DFT results

| Formula | Symmetry | System | experimental value | Functional | Remark | Result |
|---|---|---|---|---|---|---|
| ordered Zr<sub>0.75</sub>Ti<sub>0.25</sub>S<sub>2</sub> | P-43m, no. 215 | - | - | DFT (r2SCAN) | doubtful | hole mass (harmonic mean over directions) 0.798 m_e |
| NiTaMo<sub>4</sub> | Cmmm, no. 65 | - | - | PET-OMat-S (machine-learned potential) | - | bulk modulus 212 GPa |
| ZrMnPt<sub>2</sub> | Pmmm, no. 47 | (001)-plane biaxial strain: +1% | - | DFT-PBEsol | not the ground state | volume 15.6 Å³/atom |
| BaPbCl<sub>4</sub> | P4/mmm, no. 123 | - | - | SCAN | - | volume 30.4 Å³/atom |
| Na2CdSTe | P3m1 | - | - | BEEF-vdW | - | elastic constant C13 14.72 GPa; elastic constant C33 34.45 GPa; elastic constant C44 13.67 GPa; Poisson's ratio (Hill average) 0.289; longitudinal speed of sound in a polycrystal 3.352 km/s; transverse speed of sound in a polycrystal 1.827 km/s |
| SnPb<sub>4</sub>S<sub>3</sub>Se<sub>2</sub> | I4/mmm, no. 139 | - | - | DFT-PBEsol | - | formation energy -0.52 eV/atom |
| Zr<sub>4</sub>MoCo | I422, no. 97 | at the lattice parameters of Zr<sub>4</sub>FeCo | - | DFT (r2SCAN) | - | reflectance at 589 nm 62.33 %; refractive index at 589 nm 3.578; extinction coefficient at 589 nm 4.128; refractive index at 193 nm 1.317; extinction coefficient at 193 nm 2.531 |
| Sr<sub>2</sub>AuAsO<sub>6</sub> | C2/m, no. 12 | - | - | DFT (r2SCAN) | - | transverse speed of sound in a polycrystal 2.511 km/s; elastic Debye temperature 355.2 K |
| C<sub>6</sub>H<sub>3</sub>F<sub>3</sub> | C2/c, no. 15 | pressure: 3 GPa | - | rVV10 | doubtful | hole mass (harmonic mean over directions) 5.769 m_e |
| RuPdAs | F-43m, no. 216 | - | - | r2SCAN+rVV10 | - | density of states within about 0.2 eV of the Fermi level 0.435 states/eV per atom; mean Fermi velocity 6.653 10⁵ m/s |
| Pu<sub>2</sub>Rh<sub>2</sub>In | P4/mbm, no. 127 | uniaxial [100] strain of +2.4% | - | TM | - | density of states within about 0.2 eV of the Fermi level 2.116 states/eV per atom; spin polarisation near the Fermi level 77.07 %; largest spin moment on one atom 4.927 μB |
| RuCo2IrRh2Al6 | Pmm2 | - | - | DFT-PBEsol | - | density of states within about 0.4 eV of the Fermi level 0.305 states/eV per atom |
| Zr2MoC2 | P4/mbm | - | - | DFT-PBEsol | - | density of states within about 0.2 eV of the Fermi level 0.279 states/eV per atom |
| Fe<sub>3</sub>PtPdNi<sub>7</sub> | Fmmm, no. 69 | ordered Fmmm structure with 100% unlike-atom pairs | - | EAM (force field) | - | volume 11.6 Å³/atom |
| Zr<sub>5</sub>Se<sub>4</sub> | I4/m, no. 87 | - | - | DFT-PBEsol | without LO-TO splitting | highest zone-center phonon frequency 237 cm-1 |
| Ca<sub>3</sub>Ag<sub>4</sub>In<sub>2</sub> | C2/m, no. 12 | - | - | DFT (r2SCAN) | - | density of states within about 0.2 eV of the Fermi level 0.523 states/eV per atom |
| TlSe-type In<sub>0.5</sub>Ga<sub>0.5</sub>Se | - | starting from the P4/ncc structure | - | DFT (LDA) | doubtful: it includes the strain energy of another functional's geometry | formation energy -0.48 eV/atom |
| CsH | Pm-3m | - | CsH (Fm-3m): volume = 32.40 Å³/atom (diffraction) | vdW-DF-C09 | - | volume 25.9 Å³/atom |
| ScTaS<sub>4</sub> | P2/m, no. 10 | - | - | r2SCAN+D3(BJ) | - | calculated band gap 0.30 eV |
| Cd<sub>2</sub>Al<sub>2</sub>SiGeO<sub>8</sub>F<sub>2</sub> | C2, no. 5 | uniaxial [010] strain of -2.4% | - | DFT (r2SCAN) | - | volume 10.8 Å³/atom |
| Pd<sub>7</sub>Ge<sub>4</sub> | Imm2, no. 44 | - | - | MACE-MPA-0 (machine-learned potential) | - | bulk modulus 128 GPa |
| Li<sub>2</sub>TlAsI<sub>6</sub> | R-3, no. 148 | - | - | DFT-PBEsol | - | formation energy -0.87 eV/atom |
| Rb<sub>2</sub>ZnSnTe<sub>4</sub> | I-42m, no. 121 | at the lattice parameters of Rb<sub>2</sub>CdSnTe<sub>4</sub> | - | DFT (r2SCAN) | - | calculated smallest direct gap 1.364 eV |
| C18H12N4 | P-1 | +3% biaxial strain in the (001) plane, other dimensions held | - | r2SCAN+D3(BJ) | doubtful | hole mass (harmonic mean over directions) 1.005 m_e |